formula	symmetry	system	observed	functional	remark	result
KNaGe7	No. 156	-	-	PBE	doubtful	mean density of states in a window of roughly ±0.2 eV centred on EF 0.255 states/eV per atom
TiSiC2	No. 160	-	-	PET-OMat-S (machine-learned potential)	-	min. optical phonon freq. at Γ (imag. as negative) 152.0 cm-1
Cr3MnSi4	No. 146	biaxially strained by +1.6% in the (0001) plane, cell otherwise fixed	-	LDA	-	mean NN distance 2.286 Å; shortest Cr–neighbor distance in the first coordination shell 2.305 Å; d_max from Cr to its first coordination shell 2.807 Å
VPtS4	No. 10	-	-	LDA	-	magnetic moment 0.18 μB per atom
HfTaVC3	No. 15	-	-	PBE	-	volume 11.0 Å³/atom
InGa3Sb4	No. 160	4 GPa	-	PBE	-	volume 29.2 Å³/atom
Ni2MgSn	Fm-3m	-	volume = 14.17 Å³/atom (diffraction)	SevenNet-l3i5 (machine-learned potential)	-	volume 14.6 Å³/atom
Sn5S3Se7	No. 156	biaxially strained by +3% in the (0001) plane, cell otherwise fixed	-	HSE06@PBE	-	computed band gap 1.38 eV